First-principles data

Within DFT (LDA), ZrSc2N2S2 in P-6m2, #187 (same cell size and shape as Lu2ZrN2S2) is found to have a calculated minimum direct band gap of 0.702 eV.
YHF in F-43m, #216 (at a pressure of 12 GPa) was studied in DFT-PBE, where its DOS within ~0.2 eV of E_F equals 0.378 states/eV per atom and its ⟨v_F⟩ equals 4.647 10⁵ m/s.
Pt2VTe6 in C2/m, #12 was studied in hybrid DFT (HSE06), where its magnetization M equals 0.22 μB/atom.
PtCoFe in C2/m, #12 (biaxial ε_∥ = +1%, (100) plane) was studied in DFT-PBEsol, where its DOS within ~0.2 eV of E_F equals 0.942 states/eV per atom, its degree of spin polarisation around E_F equals -62.94 %, its largest single-site spin moment (m_max) equals 2.753 μB, its strain energy E_s equals 2.871 meV atom⁻¹ and its average in-plane stress (tensile positive) equals 3.880 GPa.
CdCs2SeSO6 in R3m, #160 (at a pressure of 3 GPa) was studied in DFT-PBEsol, where its calculated minimum direct band gap equals 3.811 eV.
Within DFT-PBE, lead titanate in Amm2, #38 is found to have a ρ_calc of 7.719 g/cm³, an average nearest-neighbor distance of 1.986 Å, a lattice parameter a of 3.913 Å, a unit-cell edge length b of 5.694 Å, a c-axis length of 5.852 Å and a ⟨d_NN⟩ (Ti site, 6-fold coordination) of 2.030 Å. When PbTiO3 (macedonite, tetragonal, P4mm) is measured, the density is 7.82 g/cm³ (natural mineral).
Within DFT (r2SCAN), LuVS4 in I41/amd (-1% uniaxial strain along [110]) is found to have a directionally averaged hole effective mass (harmonic mean) of 1.135 m_0, a strain energy E_s of 0.267 meV atom⁻¹ and a longitudinal stress in uniaxial tension (+) or compression (−) of -0.305 GPa.
zinc-blende AlP in F-43m was studied in GW (G0W0 from LDA), where its calculated minimum direct band gap equals 3.821 eV. In experiments on it, the smallest direct gap is 3.6 eV (298 K).
Within PET-OMat-S (machine-learned potential), AuRbC2N2 in R-3, #148 (biaxial ε_∥ = +0.8%, (0001) plane) is found to have a volume per atom of 27.8 Å³ per atom. In the lab, unstrained AuRbC2N2 (C2/c) shows a volume of 22.07 Å³/atom (diffraction).
GeSb2S2Te2 in Cm, #8 (at a pressure of 0.5 GPa) was studied in DFT (LDA), where its volume per atom equals 27.3 Å³ per atom.
hafnium titanate in P-4m2, #115 was studied in DFT-PBEsol, where its volume per atom equals 10.2 Å³ per atom.
Cd2SeTe in P3m1, #156 (biaxial ε_∥ = +3%, (0001) plane) was studied in bond-order (force field) (remark: without LO-TO splitting), where its top zone-centre optical mode equals 206 1/cm.